Relaxed structures from a DFT study of C on N's site in AlN (P63mc)

They can include metastable forms and reference structures, such as a clean host or a free molecule. Learned potentials proposed many of the starting structures, and made any amorphous part.

A periodic cell (Al32CN31, charge +3), relaxed in r2SCAN with forces of up to 0.38 eV/Å left:
64
Lattice="7.7677 2.6908 -4.9791 -1.5535 8.0724 -4.9791 7.7677 2.6908 4.9791" pbc="T T T"
N 4.617 9.838 -8.039
N 7.712 9.895 -8.043
Al 6.176 8.957 -7.429
N 7.723 6.34 -5.652
N 9.296 8.954 -5.551
N 10.849 11.676 -5.558
N 4.635 6.284 -5.54
N 3.077 8.972 -5.543
N 6.176 8.968 -5.539
Al 7.942 4.586 -5.152
Al 9.302 7.136 -5.077
Al 3.081 7.172 -4.968
Al 6.193 7.169 -4.984
Al 7.739 9.812 -4.951
Al 10.84 9.854 -4.97
Al 12.43 12.581 -4.962
Al 4.694 4.508 -4.95
Al 4.634 9.841 -4.935
C 9.145 5.281 -3.456
N 1.516 4.504 -3.074
N 4.622 4.491 -3.065
N 10.607 4.621 -3.146
N 9.299 6.869 -3.15
N 6.199 7.13 -3.061
N 3.061 7.189 -3.065
N 7.741 9.8 -3.077
N 10.836 9.815 -3.069
N 13.928 9.885 -3.072
N 12.435 7.176 -3.042
N 4.62 9.876 -3.04
Al 3.039 3.589 -2.504
Al 1.519 6.278 -2.468
Al 4.619 6.273 -2.456
Al 6.181 8.953 -2.461
Al 12.416 8.975 -2.452
Al 10.829 11.601 -2.464
Al 10.961 6.327 -2.38
Al 3.157 8.922 -2.433
Al 9.29 9.032 -2.441
Al 5.871 3.4 -2.346
Al 9.366 3.493 -2.322
Al 7.696 6.375 -2.325
N 1.584 0.825 -0.678
N 3.114 3.595 -0.628
N 6.192 3.586 -0.565
N 4.627 6.28 -0.572
N 9.296 8.937 -0.589
N 6.185 8.961 -0.575
N 9.301 3.572 -0.509
N 7.738 6.27 -0.516
N 10.886 6.282 -0.545
N 14.066 6.333 -0.494
Al 3.055 1.805 -0.091
Al 4.619 4.505 0.036
Al 10.872 4.49 0.048
Al 6.153 7.189 0.04
Al 9.317 7.174 0.038
Al 7.734 9.855 -0.005
Al 7.74 4.474 0.053
N 7.755 4.479 1.928
N 10.867 4.476 1.919
Al 9.312 3.548 2.44
Al 7.716 6.303 2.442
Al 6.227 3.6 2.55

A periodic cell (Al32CN31, charge +3), relaxed in r2SCAN with forces of up to 0.35 eV/Å left:
64
Lattice="7.7677 2.6908 -4.9791 -1.5535 8.0724 -4.9791 7.7677 2.6908 4.9791" pbc="T T T"
N 7.745 9.824 -8.172
N 4.665 9.883 -8.081
Al 6.21 8.974 -7.495
N 4.643 6.288 -5.595
N 7.747 6.333 -5.579
N 3.134 8.966 -5.6
N 6.213 8.987 -5.583
N 9.299 8.983 -5.585
N 10.852 11.673 -5.585
Al 7.67 4.541 -5.228
Al 3.1 7.179 -4.99
Al 6.167 7.181 -5
Al 9.323 7.177 -4.998
Al 4.659 9.87 -4.986
Al 10.861 9.874 -5
Al 12.428 12.554 -4.998
Al 7.759 9.653 -4.858
Al 9.283 3.61 -3.348
N 10.9 4.525 -3.193
N 1.536 4.499 -3.098
N 4.653 4.503 -3.106
N 3.085 7.188 -3.095
N 6.195 7.173 -3.106
N 9.309 7.164 -3.101
N 12.413 7.184 -3.102
N 4.639 9.874 -3.098
N 10.867 9.871 -3.11
N 13.967 9.876 -3.102
N 7.757 9.862 -3.016
Al 3.088 3.636 -2.499
Al 6.139 3.567 -2.495
Al -0.015 3.657 -2.489
Al 1.538 6.301 -2.519
Al 4.632 6.295 -2.504
Al 10.868 6.28 -2.516
Al 7.748 6.354 -2.496
Al 3.08 8.971 -2.519
Al 6.163 8.961 -2.499
Al 9.352 8.959 -2.493
Al 12.417 8.976 -2.511
Al 10.899 11.638 -2.493
C 9.178 3.671 -1.454
N 3.097 3.626 -0.629
N 6.204 3.61 -0.602
N 4.639 6.291 -0.613
N 7.743 6.276 -0.602
N 10.859 6.271 -0.604
N 13.924 6.27 -0.6
N 9.338 8.947 -0.621
N 6.176 8.959 -0.629
N 1.541 0.904 -0.461
N 9.28 3.611 -0.251
Al 3.206 1.861 -0.107
Al 7.759 9.747 -0.107
Al 4.617 4.519 -0.015
Al 6.162 7.196 -0.015
Al 9.317 7.175 -0.007
Al 12.4 7.214 -0.021
Al 11.055 4.598 0.121
Al 7.54 4.616 0.159
N 7.74 4.5 2.005
N 10.873 4.496 1.963
Al 6.146 3.567 2.49
Al 9.32 3.588 2.515

A periodic cell (Al78CN77, charge +3), relaxed in r2SCAN with forces of up to 0.12 eV/Å left:
156
Lattice="10.8748 2.6908 4.9791 6.2141 5.3816 -9.9581 -1.5535 8.0724 9.9581" pbc="T T T"
Al 7.748 6.291 -8.319
C 7.645 6.35 -6.426
N 4.661 6.287 -5.577
N 10.867 6.28 -5.564
N 7.752 6.289 -5.228
Al 4.663 4.478 -4.957
Al 12.451 7.171 -4.968
Al 5.993 7.302 -4.824
Al 9.528 7.291 -4.833
N 4.676 4.498 -3.071
N 12.427 7.17 -3.064
N 15.545 7.18 -3.076
N 7.767 9.849 -3.071
N 10.87 9.865 -3.076
N 13.986 9.871 -3.078
N 7.772 4.474 -3.009
N 6.201 7.185 -3.011
N 9.337 7.179 -3.01
Al 3.112 3.616 -2.5
Al 13.976 6.267 -2.472
Al 15.467 8.935 -2.481
Al 12.414 8.966 -2.482
Al 6.198 3.578 -2.438
Al 4.639 6.273 -2.431
Al 7.769 6.28 -2.432
Al 10.897 6.261 -2.426
Al 6.214 8.994 -2.433
Al 9.325 8.99 -2.438
N 3.117 3.63 -0.609
N 6.209 3.587 -0.557
N 4.66 6.289 -0.555
N 7.765 6.282 -0.557
N 13.991 6.284 -0.57
N 6.214 8.98 -0.555
N 9.326 8.967 -0.56
N 12.422 8.967 -0.589
N 4.631 11.631 -0.61
N 7.801 11.634 -0.611
N 10.883 11.655 -0.585
N 13.984 11.658 -0.585
N 10.88 6.27 -0.537
N 1.56 0.893 -0.439
Al 3.229 1.862 -0.1
Al 6.216 12.419 -0.098
Al 1.564 4.507 -0.003
Al 4.671 4.506 0.028
Al 7.762 4.489 0.027
Al 3.101 7.181 0.026
Al 6.213 7.184 0.032
Al 9.32 7.178 0.028
Al 12.432 7.183 0.016
Al 4.642 9.845 0.021
Al 7.779 9.854 0.029
Al 10.875 9.87 0.02
Al 13.939 9.874 0.012
Al 9.338 12.549 0
Al 12.426 12.558 0.01
Al 10.881 4.481 0.052
N 3.149 1.83 1.8
N 6.204 12.505 1.801
N 1.555 4.472 1.904
N 4.658 4.491 1.92
N 7.757 4.49 1.92
N 3.101 7.174 1.922
N 6.213 7.182 1.922
N 9.314 7.185 1.92
N 12.433 7.192 1.909
N 4.651 9.864 1.918
N 7.766 9.876 1.922
N 10.875 9.873 1.915
N 13.989 9.864 1.904
N 15.54 12.543 1.897
N 9.312 12.564 1.903
N 12.427 12.553 1.908
N 10.881 4.482 1.989
Al 3.117 3.592 2.485
Al 6.208 3.586 2.501
Al 9.288 3.57 2.471
Al 1.553 6.289 2.507
Al 4.661 6.288 2.502
Al 7.762 6.286 2.503
Al 10.875 6.318 2.473
Al 3.098 8.967 2.507
Al 6.213 8.972 2.503
Al 9.323 8.981 2.503
Al 12.425 8.984 2.506
Al 4.663 11.648 2.483
Al 7.77 11.666 2.486
Al 10.871 11.664 2.502
Al 13.976 11.658 2.503
Al 9.321 14.349 2.482
Al 12.422 14.339 2.499
N -0.006 3.58 4.38
N 3.105 3.58 4.393
N 6.201 3.582 4.404
N 9.284 3.571 4.387
N 1.548 6.268 4.408
N 4.661 6.288 4.397
N 7.767 6.281 4.403
N 10.872 6.317 4.388
N 3.095 8.971 4.409
N 6.216 8.98 4.403
N 9.326 8.977 4.403
N 12.428 8.979 4.404
N 4.668 11.667 4.391
N 7.763 11.67 4.396
N 10.864 11.667 4.403
N 13.974 11.654 4.4
N 12.426 14.342 4.4
Al 10.795 4.53 4.747
Al 1.56 4.487 5
Al 4.67 4.514 4.985
Al 7.741 4.493 4.978
Al 3.107 7.174 4.982
Al 6.213 7.184 4.987
Al 9.304 7.195 4.98
Al 4.65 9.844 4.983
Al 1.552 9.868 5.004
Al 7.78 9.851 4.99
Al 10.877 9.876 4.995
Al 12.423 12.549 4.994
Al 9.326 12.555 5.008
Al 13.973 15.228 4.976
Al 6.217 12.322 5.127
N 0.002 7.173 6.926
N 3.115 7.171 6.875
N 6.216 7.179 6.885
N 9.319 7.171 6.884
N 1.556 9.87 6.927
N 4.67 9.88 6.878
N 7.772 9.876 6.892
N 10.876 9.868 6.898
N 9.32 12.559 6.907
N 12.425 12.557 6.897
Al 1.579 6.265 7.456
Al 4.667 6.28 7.476
Al 7.757 6.286 7.478
Al 10.872 6.354 7.477
Al 0.017 8.961 7.48
Al 3.134 8.957 7.453
Al 6.218 8.971 7.476
Al 9.323 8.985 7.483
Al 7.793 11.652 7.532
Al 10.878 11.659 7.498
N 3.148 8.955 9.345
N 6.224 8.968 9.374
N 9.326 8.977 9.383
N 7.774 11.666 9.421
N 10.873 11.663 9.409
Al 9.294 7.202 9.966
Al 4.685 9.862 9.975
Al 7.764 9.864 9.972
Al 10.878 9.869 9.982
N 4.658 9.863 11.873
N 7.76 9.857 11.866
Al 9.302 8.952 12.435

A periodic cell (Al32CN31, charge +3), relaxed in r2SCAN with forces of up to 0.23 eV/Å left:
64
Lattice="7.7677 2.6908 -4.9791 -1.5535 8.0724 -4.9791 7.7677 2.6908 4.9791" pbc="T T T"
N 7.815 9.722 -8.165
N 4.706 9.932 -8.043
Al 6.229 8.982 -7.462
Al 7.727 4.508 -5.684
N 7.759 6.319 -5.591
N 3.141 8.957 -5.628
N 6.213 8.982 -5.564
N 9.301 8.988 -5.562
N 10.849 11.668 -5.562
N 4.666 6.276 -5.543
Al 4.667 4.493 -4.962
Al 3.112 7.173 -4.997
Al 6.21 7.165 -4.962
Al 9.295 7.168 -4.973
Al 7.747 9.829 -5.001
Al 10.863 9.873 -4.982
Al 12.422 12.583 -4.973
Al 4.656 9.833 -4.948
Al 9.564 3.447 -3.323
N 11.024 4.516 -3.186
N 1.591 4.491 -3.076
N 4.713 4.479 -3.056
N 6.245 7.133 -3.056
N 9.287 7.104 -3.064
N 3.116 7.17 -3.092
N 12.385 7.199 -3.056
N 4.674 9.831 -3.076
N 7.775 9.879 -3.102
N 10.883 9.862 -3.099
N 13.94 9.892 -3.056
Al 3.118 3.601 -2.507
Al -0.002 3.718 -2.518
Al 1.599 6.26 -2.483
Al 4.661 6.278 -2.481
Al 10.871 6.26 -2.483
Al 3.146 8.939 -2.483
Al 9.352 8.948 -2.527
Al 6.208 8.953 -2.508
Al 12.416 8.976 -2.452
Al 10.908 11.644 -2.527
Al 6.128 3.554 -2.287
Al 7.754 6.37 -2.287
C 8.453 4.089 -1.928
N 9.02 3.761 -0.719
N 3.082 3.627 -0.626
N 4.637 6.292 -0.59
N 10.863 6.273 -0.585
N 13.943 6.266 -0.612
N 9.349 8.946 -0.649
N 6.167 8.972 -0.626
N 1.573 0.886 -0.403
N 6.123 3.59 -0.421
N 7.72 6.357 -0.42
Al 3.253 1.881 -0.091
Al 7.765 9.697 -0.091
Al 4.575 4.536 0.045
Al 10.897 4.521 -0.022
Al 6.127 7.224 0.045
Al 9.347 7.196 0.031
Al 7.581 4.592 0.184
N 10.867 4.472 1.878
N 7.764 4.487 2.133
Al 6.1 3.524 2.461
Al 9.397 3.544 2.496

A periodic cell (Al78CN77, charge +3), relaxed in r2SCAN:
156
Lattice="10.8748 2.6908 4.9791 6.2141 5.3816 -9.9581 -1.5535 8.0724 9.9581" pbc="T T T"
Al 8.024 6.134 -8.313
C 6.894 6.784 -6.942
N 7.473 6.451 -5.738
N 10.851 6.278 -5.577
N 4.555 6.278 -5.441
Al 9.35 7.209 -4.993
Al 12.421 7.177 -4.957
Al 4.646 4.474 -4.924
Al 6.019 7.288 -4.866
N 7.769 4.526 -3.113
N 9.295 7.157 -3.113
N 12.422 7.174 -3.052
N 7.776 9.849 -3.055
N 10.875 9.859 -3.082
N 4.67 4.493 -3.049
N 6.182 7.197 -3.021
N 15.566 7.226 -3.046
N 14.016 9.869 -3.047
Al 3.116 3.619 -2.492
Al 6.222 3.599 -2.482
Al 7.742 6.298 -2.464
Al 10.865 6.269 -2.464
Al 13.977 6.276 -2.463
Al 9.326 8.959 -2.481
Al 12.414 8.97 -2.472
Al 4.636 6.286 -2.442
Al 6.204 8.991 -2.445
Al 15.427 8.928 -2.304
N 3.113 3.637 -0.604
N 6.221 3.594 -0.586
N 4.654 6.293 -0.556
N 7.759 6.288 -0.578
N 13.982 6.279 -0.564
N 9.328 8.946 -0.59
N 6.209 8.984 -0.556
N 12.404 8.972 -0.581
N 4.616 11.636 -0.597
N 7.818 11.621 -0.62
N 10.887 11.647 -0.586
N 13.97 11.665 -0.554
N 10.868 6.265 -0.541
N 1.6 0.871 -0.399
Al 3.279 1.879 -0.108
Al 6.223 12.369 -0.102
Al 1.552 4.482 0.028
Al 4.68 4.512 0.014
Al 7.753 4.504 0.015
Al 3.094 7.172 0.033
Al 6.207 7.187 0.022
Al 9.308 7.174 0.019
Al 12.428 7.188 0.004
Al 4.636 9.84 0.025
Al 7.788 9.835 0.013
Al 10.859 9.861 0.019
Al 9.349 12.545 -0.01
Al 12.415 12.564 0.021
Al 10.874 4.485 0.059
Al 13.895 9.889 0.077
N 3.266 1.823 1.781
N 6.263 12.41 1.785
N 1.528 4.422 1.934
N 4.661 4.488 1.911
N 7.75 4.498 1.909
N 3.097 7.162 1.93
N 6.213 7.177 1.918
N 9.31 7.177 1.913
N 12.441 7.197 1.901
N 7.785 9.84 1.911
N 4.648 9.861 1.921
N 10.867 9.859 1.922
N 9.331 12.553 1.892
N 12.42 12.556 1.922
N 15.512 12.557 1.947
N 13.957 9.877 1.958
N 10.9 4.469 2.129
Al 9.229 3.536 2.462
Al 3.128 3.573 2.481
Al 6.206 3.588 2.506
Al 1.554 6.276 2.518
Al 4.664 6.28 2.502
Al 7.757 6.287 2.514
Al 10.881 6.379 2.464
Al 3.101 8.962 2.51
Al 6.216 8.967 2.497
Al 9.322 8.966 2.522
Al 12.416 8.982 2.535
Al 7.81 11.618 2.483
Al 4.678 11.651 2.482
Al 10.877 11.651 2.509
Al 13.96 11.664 2.541
Al 9.385 14.336 2.482
Al 12.433 14.336 2.518
Al 10.865 4.487 4.293
N 3.087 3.58 4.377
N 6.217 3.586 4.41
N 9.299 3.57 4.384
N 1.557 6.278 4.414
N 4.669 6.275 4.397
N 7.779 6.273 4.415
N 10.879 6.301 4.388
N 3.111 8.977 4.41
N 6.221 8.976 4.396
N 9.319 8.966 4.426
N 12.413 8.959 4.435
N 4.654 11.692 4.377
N 7.755 11.686 4.381
N 10.86 11.662 4.412
N 13.958 11.654 4.432
N 12.422 14.352 4.426
N -0.046 3.679 4.515
Al 1.563 4.503 5.031
Al 4.663 4.489 4.982
Al 7.766 4.49 5.006
Al 3.123 7.177 4.978
Al 6.218 7.179 4.988
Al 9.317 7.173 5.012
Al 1.567 9.87 4.996
Al 4.673 9.872 4.972
Al 7.764 9.871 4.995
Al 10.868 9.872 5.016
Al 6.198 12.521 4.965
Al 9.318 12.558 5.001
Al 12.412 12.553 5.014
Al 13.973 15.248 5.005
N 0.014 7.147 6.927
N 9.336 7.147 6.919
N 3.128 7.173 6.87
N 6.226 7.174 6.888
N 1.583 9.873 6.921
N 4.688 9.89 6.864
N 7.772 9.884 6.897
N 10.875 9.865 6.921
N 9.322 12.559 6.902
N 12.422 12.562 6.917
Al 0.101 8.913 7.441
Al 3.169 8.96 7.441
Al 1.604 6.251 7.458
Al 4.674 6.272 7.474
Al 7.758 6.284 7.511
Al 6.222 8.971 7.471
Al 9.315 8.985 7.495
Al 7.769 11.68 7.49
Al 10.87 11.663 7.513
Al 10.858 6.391 7.653
N 3.175 8.952 9.327
N 6.227 8.968 9.367
N 9.312 8.991 9.395
N 7.768 11.684 9.414
N 10.867 11.664 9.443
Al 9.258 7.229 10.028
Al 4.701 9.872 9.964
Al 7.756 9.874 9.96
Al 10.877 9.854 9.98
N 4.699 9.871 11.867
N 7.762 9.852 11.857
Al 9.296 8.956 12.455

A periodic cell (Al32CN31, charge +2, atomic moments summing to 0.6 μB), relaxed in r2SCAN with forces of up to 0.50 eV/Å left:
64
Lattice="7.7677 2.6908 -4.9791 -1.5535 8.0724 -4.9791 7.7677 2.6908 4.9791" pbc="T T T"
N 7.816 9.737 -8.148
N 4.693 9.915 -8.045
Al 6.221 8.981 -7.46
Al 7.736 4.503 -5.68
N 7.765 6.315 -5.602
N 3.13 8.955 -5.626
N 6.199 8.965 -5.564
N 9.289 8.999 -5.562
N 10.833 11.673 -5.562
N 4.67 6.273 -5.533
Al 4.679 4.485 -4.954
Al 3.112 7.173 -4.995
Al 6.223 7.16 -4.954
Al 9.293 7.18 -4.971
Al 7.715 9.891 -5.047
Al 10.853 9.879 -4.978
Al 12.411 12.579 -4.971
Al 4.649 9.822 -4.941
Al 9.509 3.48 -3.226
N 11.011 4.508 -3.169
N 1.608 4.497 -3.068
N 9.295 7.124 -3.066
N 3.131 7.162 -3.089
N 12.388 7.199 -3.052
N 4.678 9.812 -3.068
N 7.773 9.881 -3.116
N 10.882 9.862 -3.093
N 13.941 9.89 -3.052
N 4.748 4.463 -3.042
N 6.277 7.11 -3.042
Al 3.139 3.593 -2.507
Al 0.006 3.707 -2.54
Al 1.601 6.267 -2.478
Al 4.682 6.266 -2.476
Al 10.868 6.267 -2.481
Al 3.141 8.934 -2.478
Al 6.225 8.939 -2.507
Al 9.342 8.952 -2.534
Al 10.901 11.651 -2.534
Al 12.417 8.976 -2.446
Al 6.213 3.55 -2.274
Al 7.8 6.298 -2.275
C 8.271 4.194 -2.005
N 9.065 3.735 -0.748
N 3.082 3.622 -0.619
N 4.635 6.293 -0.582
N 10.871 6.293 -0.585
N 13.949 6.262 -0.623
N 6.173 8.974 -0.619
N 9.345 8.956 -0.646
N 1.574 0.885 -0.424
N 6.116 3.57 -0.392
N 7.733 6.372 -0.392
Al 3.23 1.866 -0.073
Al 10.827 4.518 -0.068
Al 7.767 9.724 -0.073
Al 4.582 4.529 0.049
Al 6.137 7.222 0.049
Al 9.354 7.207 0.037
Al 7.626 4.566 0.124
N 10.864 4.473 1.863
N 7.767 4.485 2.112
Al 6.113 3.523 2.439
Al 9.394 3.546 2.48

A periodic cell (Al78CN77, charge +2, atomic moments summing to 0.6 μB), relaxed in r2SCAN with forces of up to 0.21 eV/Å left:
156
Lattice="10.8748 2.6908 4.9791 6.2141 5.3816 -9.9581 -1.5535 8.0724 9.9581" pbc="T T T"
Al 7.963 6.166 -8.189
C 6.686 6.9 -7.031
N 7.512 6.427 -5.77
N 10.828 6.288 -5.578
N 4.546 6.26 -5.416
Al 7.711 4.518 -5.046
Al 9.266 7.208 -5.046
Al 12.401 7.178 -4.959
Al 4.633 4.465 -4.922
Al 6.059 7.263 -4.912
N 7.761 4.526 -3.132
N 9.284 7.162 -3.132
N 12.414 7.173 -3.055
N 7.781 9.858 -3.05
N 10.886 9.858 -3.079
N 4.661 4.482 -3.043
N 6.183 7.193 -3.042
N 15.545 7.203 -3.049
N 14.048 9.853 -3.035
Al 3.108 3.61 -2.486
Al 6.224 3.599 -2.493
Al 4.637 6.285 -2.462
Al 7.74 6.297 -2.481
Al 10.849 6.277 -2.482
Al 13.971 6.276 -2.465
Al 6.205 8.986 -2.465
Al 9.329 8.955 -2.491
Al 12.434 8.969 -2.471
Al 15.507 8.921 -2.292
N 3.106 3.625 -0.598
N 6.219 3.592 -0.592
N 4.65 6.291 -0.567
N 7.755 6.287 -0.587
N 10.859 6.267 -0.552
N 13.968 6.271 -0.565
N 9.324 8.948 -0.594
N 6.206 8.981 -0.568
N 12.401 8.972 -0.578
N 4.62 11.644 -0.591
N 7.808 11.629 -0.613
N 10.883 11.648 -0.584
N 13.971 11.663 -0.55
N 1.596 0.871 -0.422
Al 3.248 1.86 -0.081
Al 6.221 12.401 -0.076
Al 1.55 4.485 0.036
Al 4.674 4.507 0.006
Al 7.75 4.503 0.008
Al 3.092 7.173 0.027
Al 6.204 7.185 0.013
Al 9.302 7.175 0.012
Al 12.421 7.186 0.001
Al 4.637 9.845 0.019
Al 7.78 9.839 0.006
Al 10.856 9.86 0.016
Al 9.342 12.548 -0.007
Al 12.416 12.561 0.021
Al 10.867 4.486 0.05
Al 13.902 9.883 0.077
N 3.244 1.819 1.801
N 6.255 12.426 1.804
N 1.536 4.449 1.932
N 4.662 4.488 1.905
N 7.75 4.497 1.904
N 3.098 7.166 1.925
N 6.213 7.175 1.913
N 9.306 7.177 1.91
N 12.435 7.194 1.901
N 7.78 9.842 1.908
N 4.648 9.86 1.915
N 10.861 9.859 1.921
N 9.328 12.553 1.893
N 12.415 12.556 1.922
N 13.949 9.879 1.961
N 15.506 12.562 1.953
N 10.893 4.47 2.113
Al 9.232 3.539 2.463
Al 3.119 3.582 2.482
Al 6.204 3.589 2.506
Al 1.552 6.277 2.516
Al 4.662 6.28 2.5
Al 7.756 6.284 2.514
Al 10.876 6.372 2.466
Al 3.097 8.964 2.506
Al 6.212 8.967 2.495
Al 9.315 8.965 2.522
Al 12.411 8.98 2.533
Al 7.799 11.624 2.485
Al 4.665 11.652 2.482
Al 10.87 11.652 2.509
Al 13.957 11.665 2.54
Al 9.371 14.339 2.485
Al 12.426 14.338 2.516
Al 10.867 4.484 4.325
N 3.091 3.604 4.375
N 6.221 3.589 4.41
N 9.299 3.567 4.383
N 1.557 6.29 4.414
N 4.671 6.278 4.397
N 7.783 6.269 4.417
N 10.878 6.301 4.387
N 3.107 8.976 4.407
N 6.218 8.972 4.395
N 9.312 8.966 4.427
N 12.407 8.962 4.431
N 4.632 11.677 4.374
N 7.734 11.694 4.381
N 10.848 11.665 4.411
N 13.952 11.658 4.431
N 12.41 14.353 4.421
N -0.037 3.693 4.54
Al 1.564 4.514 5.032
Al 4.663 4.487 4.983
Al 7.772 4.484 5.019
Al 3.124 7.179 4.979
Al 6.223 7.176 4.99
Al 9.321 7.171 5.024
Al 1.559 9.865 4.993
Al 4.67 9.874 4.971
Al 7.754 9.882 4.994
Al 10.861 9.874 5.015
Al 9.297 12.568 4.993
Al 12.403 12.555 5.012
Al 13.965 15.244 5.012
N 9.363 7.125 6.929
N 0.011 7.151 6.921
N 3.13 7.173 6.874
N 6.237 7.166 6.891
N 1.577 9.868 6.915
N 4.687 9.882 6.866
N 7.775 9.875 6.896
N 10.871 9.867 6.919
N 9.314 12.56 6.896
N 12.414 12.558 6.914
Al 3.162 8.963 7.446
Al 1.599 6.257 7.464
Al 4.678 6.269 7.475
Al 7.778 6.271 7.514
Al 0.092 8.915 7.451
Al 6.224 8.966 7.47
Al 9.322 8.966 7.495
Al 7.756 11.68 7.472
Al 10.86 11.664 7.507
Al 10.901 6.322 7.665
N 3.162 8.955 9.334
N 6.221 8.966 9.368
N 9.308 8.99 9.394
N 7.762 11.682 9.403
N 10.859 11.664 9.435
Al 9.266 7.223 10.03
Al 4.691 9.872 9.962
Al 7.753 9.874 9.956
Al 10.873 9.855 9.978
N 4.69 9.872 11.865
N 7.758 9.853 11.855
Al 9.297 8.96 12.46
